Calculated properties

Na4KCl5 (Immm) by r2SCAN+rVV10 → theoretical band gap 5.62 eV
GaLaSrO4 (I4mm), with the lattice vectors of SrLaAlO4 by DSH → theoretical band gap 5.93 eV
MoTa3C4 (R-3m) by BEEF-vdW → theoretical band gap 0.00 eV
TlAgNa2F6 (R3), (11-20) plane strained biaxially by -3% by TPSS → theoretical band gap 1.24 eV
infinite-layer FeCaO2 (P4/mmm) by optB88-vdW → theoretical band gap 0.00 eV
CdSn4Se5 (I4/m), +1.5% biaxial strain in the (001) plane by hybrid DFT (HSE06) → theoretical band gap 0.24 eV
ZnCu2SiTe4 (Aem2) by DFT-PBEsol → theoretical band gap 0.25 eV [lab value: ZnCu2SiTe4 (stannite, I-42m): band gap 1.47 eV (300 K, direct)]
Cd3HgS4 (Amm2) by AM05 → theoretical band gap 0.68 eV
NbAlBa2O6 (Fm-3m), (111) plane strained biaxially by -1% by DFT (LDA) → theoretical band gap 3.11 eV
Mg2AgGaTe3Se (Cm) by LMBJ → theoretical band gap 2.14 eV
GaIn3N3Sb (P3m1), uniaxial [0001] strain of +0.5% by r2SCAN+rVV10 → theoretical band gap 0.00 eV
Ag2AsOF5 (Imm2) by hybrid DFT (HSE06) → theoretical band gap 3.31 eV
Al3GaMg2O8 (R3m), (10-10) plane strained biaxially by -1.2% by DD-RSH-CAM → theoretical band gap 7.70 eV
Ba3AsClBr2 (P4/mmm), with the lattice vectors of Sr3AsClBr2 by DFT (r2SCAN) (remark: doubtful) → theoretical band gap 0.66 eV
Fe5Te8 (C2/m), with the lattice vectors of V5Te8 by DFT-PBEsol → theoretical band gap 0.00 eV
TiSi (Cmmm), +1% uniaxial strain along [001] by GW (G₀W₀@PBE) → theoretical band gap 0.00 eV [lab value: unstrained TiSi (Pnma): band gap 0 eV (metallic, no gap)]
tetragonal FeBiO3, uniaxial [100] strain of +3% by optB88-vdW → theoretical band gap 0.53 eV
RuP4 (C2221) by r2SCAN+D3(BJ) → theoretical band gap 0.95 eV [lab value: RuP4 (r, CdP4 type, P21/c): band gap 0.38 eV (powder, 300 to 500 K, thermal gap, twice the resistivity activation energy, resistivity vs temperature)]
Sn3NiFe2 (Cmmm) by PBEsol+DMFT → theoretical band gap 0.00 eV
K2SrTa2O7 (I4/mmm) by optB88-vdW → theoretical band gap 2.01 eV [lab value: band gap 3.8 eV (powder, diffuse reflectance)]
Al2Ge2Te7 (C2/m), with the lattice vectors of Ga2Ge2Te7 by DFT-PBEsol → theoretical band gap 0.00 eV
NiCo4 (Immm) by DFT-PBEsol → theoretical band gap 0.00 eV
Co4CuAl3 (R-3m), on the lattice of Rh4CuAl3 by DFT-PBEsol → theoretical band gap 0.00 eV
PtFeBa2O6 (Fm-3m) by DFT-PBEsol → theoretical band gap 0.00 eV